Computed values

HSE06@PBE run on Ag2CO3 (P21/m), +4.5% biaxial strain in the (100) plane finished: theoretical bandgap energy = 1.65 eV; vs experimental value: unstrained Ag2CO3 (monoclinic, P21/m): band gap = 2.5 eV
GW (G₀W₀@PBE) run on delafossite CuAlO2 (R-3m), +2.4% biaxial strain in the (0001) plane finished: theoretical bandgap energy = 3.00 eV
r2SCAN run on NaCl-type NaI finished: theoretical bandgap energy = 4.47 eV; vs experimental value: band gap = 5.8 eV
r2SCAN+D4 run on gamma-InSe (R3m) finished: theoretical bandgap energy = 0.84 eV; vs experimental value: band gap = 1.26 eV (300 K, Photoluminescence)
WC run on MoSiC2 (P3m1), +3% biaxial strain in the (10-10) plane finished: theoretical bandgap energy = 0.00 eV
HSE06 run on NiO8Cl2, 2D sheet, +1% biaxial strain in its plane finished: theoretical bandgap energy = 5.51 eV
PBE0@PBE run on zinc-blende BP (F-43m) finished: theoretical bandgap energy = 2.59 eV; vs experimental value: band gap = 2.0 eV (adamantine, 300 K)
HSEsol run on Sc3AlN4 (Cmmm), -1.6% biaxial strain in the (001) plane finished: theoretical bandgap energy = 1.07 eV
HSE06@PBE run on cubic HfO2 finished: theoretical bandgap energy = 5.55 eV; vs experimental value: HfO2 (amorphous): band gap = 5.7 eV (electron energy loss spectroscopy)
PBEsol0 run on MgZnO2 (P3m1) finished: theoretical bandgap energy = 3.99 eV; vs experimental value: MgZnO2 (alloy, P63mc): band gap = 4.5 eV (film)
GW (G₀W₀@PBE) run on HfZrO4 (Pmmn) finished: theoretical bandgap energy = 5.80 eV
PBEsol0 run on HfGeO4 (Cmmm) finished: theoretical bandgap energy = 4.01 eV